{"formula": "RaRbBr3", "sg": "#62", "xc": "hybrid DFT (HSE06)", "calculated bandgap energy [eV]": 5.03}
{"formula": "Ir3EuP", "sg": "#129", "xc": "DFT (r2SCAN)", "formation energy per atom [eV per atom]": -0.69}
{"formula": "LiAgF4", "sg": "Pmna", "xc": "DFT (r2SCAN)", "calculated density [g/cm³]": 4.34, "formation energy ΔE_cp relative to the most competing phases [meV per atom]": 36, "cohesive energy E_c [eV per atom]": 3.18}
{"formula": "Be2CoTi", "sg": "#166", "xc": "DFT (r2SCAN)", "volume [Å^3/atom]": 10.7}
{"formula": "Al4Co2Sc3", "sg": "#174", "xc": "DFT (r2SCAN)", "total magnetic moment per atom [μ_B/atom]": 0.07}
{"formula": "IrHfGe", "sg": "#189", "xc": "DFT (PBEsol)", "formation energy per atom [eV per atom]": -0.86}
{"formula": "rhombohedral CsGeBr3", "sg": "R3m", "xc": "HSE06+D3", "calculated minimum direct energy gap [eV]": 1.56, "calculated density [g/cm³]": 4.27, "formation energy ΔE_cp relative to the most competing phases [meV per atom]": -27}
{"formula": "VNbCu6Se8", "sg": "#111", "xc": "DFT (r2SCAN)", "total magnetic moment per atom [μ_B/atom]": 0.00}
{"formula": "Hg2P2Se6", "sg": "#15", "xc": "DD-RSH-CAM with spin-orbit coupling", "calculated bandgap energy [eV]": 2.23}
{"formula": "BiLu2O3F3", "sg": "#8", "xc": "hybrid DFT (HSE06)", "total magnetic moment per atom [μ_B/atom]": 0.00}
{"formula": "Li4NaI5", "sg": "#156", "xc": "r2SCAN+rVV10", "total magnetic moment per atom [μ_B/atom]": 0.00}
{"formula": "Li5Te2I", "sg": "#160", "xc": "HSEsol", "formation energy per atom [eV per atom]": -1.18}
{"formula": "FeCo2LiS4", "sg": "#5", "xc": "r2SCANh", "calculated bandgap energy [eV]": 1.56}
{"formula": "Se3I2Br2", "sg": "C2/m", "xc": "r2SCAN+rVV10", "calculated density [g/cm³]": 4.45, "formation energy ΔE_cp relative to the most competing phases [meV per atom]": 58, "cohesive energy E_c [eV per atom]": 2.00}
{"formula": "ScRuSi", "sg": "P-62m", "xc": "DFT (r2SCAN)", "total magnetic moment per atom [μ_B/atom]": 0.00}
{"formula": "Ni4YLa", "sg": "#216", "xc": "DFT (r2SCAN)", "bulk modulus K [GPa]": 118}
{"formula": "ZnRhMn", "sg": "#123", "xc": "DFT (r2SCAN)", "calculated bandgap energy [eV]": 0.00}
{"formula": "manganese(II) selenite", "sg": "#9", "xc": "r2SCAN+U", "volume [Å^3/atom]": 13.1, "measured": "MnSeO3 (P21/c): volume 14.35 Å³/atom (293 K, diffraction)"}
{"formula": "L21 AlVFe2", "xc": "DFT (PBE)", "volume [Å^3/atom]": 11.6}
{"formula": "FeMn2", "sg": "#164", "xc": "DFT (r2SCAN)", "max. atomic moment [μB]": 3.56, "saturation magnetisation μ_0M_s [T]": 0.25, "magnitude of the spin polarisation of the Fermi-level density of states [%]": 21, "energy by which FM order is favored over the best competing order [meV per magnetic atom]": -167}
{"formula": "MnCs2Te2", "sg": "#72", "xc": "DFT (PBE)", "volume [Å^3/atom]": 44.5, "measured": "volume 43.20 Å³/atom (diffraction)"}
{"formula": "MoMn3B4", "sg": "Pmm2", "xc": "DFT (r2SCAN)", "formation energy per atom [eV per atom]": -0.47}
{"formula": "WTlF6", "sg": "#166", "xc": "DFT (r2SCAN)", "formation energy per atom [eV per atom]": -2.64}
{"formula": "ScCaGeH", "sg": "#187", "xc": "DFT (PBE)", "formation energy per atom [eV per atom]": -0.54}
{"formula": "Bi2HoO4Cl", "sg": "#123", "xc": "r2SCAN+rVV10", "formation energy per atom [eV per atom]": -2.32}
{"formula": "NaTl4O2I", "sg": "C2/c", "xc": "hybrid DFT (HSE06)", "calculated bandgap energy [eV]": 1.43}
{"formula": "Be(OH)2", "sg": "I-43m", "xc": "r2SCAN+rVV10", "formation energy per atom [eV per atom]": -1.76, "measured": "Be(OH)2 (amorphous): formation enthalpy -892 kJ/mol"}
{"formula": "CrSO4F", "sg": "#15", "xc": "DFT (PBE)", "max. atomic moment [μB]": 2.33, "saturation magnetisation μ_0M_s [T]": 0.00, "energy by which FM order is favored over the best competing order [meV per magnetic atom]": -3.7}
{"formula": "Mg(OH)2", "sg": "Cmc21", "xc": "r2SCAN+rVV10", "calculated density [g/cm³]": 2.53, "cohesive energy E_c [eV per atom]": 4.31, "measured": "Mg(OH)2 (P-3m1): cohesive energy 2005.9 kJ/mol (298.15 K, atomisation enthalpy at 298 K); Mg(OH)2 (brucite, P-3m1): density 2.37 g/cm³ (298 K)"}
{"formula": "RuUGe", "sg": "#62", "case": "no spin", "xc": "DFT (r2SCAN)", "calculated density [g/cm³]": 12.78, "cohesive energy E_c [eV per atom]": 5.62, "electronic density of states at the Fermi level N(E_F) [per eV per atom]": 1.411}
{"formula": "Mn2TeO6", "sg": "#3", "xc": "r2SCAN+U", "total magnetic moment per atom [μ_B/atom]": 0.89}
{"formula": "Mg2CuO3", "sg": "#15", "xc": "DFT (r2SCAN)", "volume [Å^3/atom]": 9.4}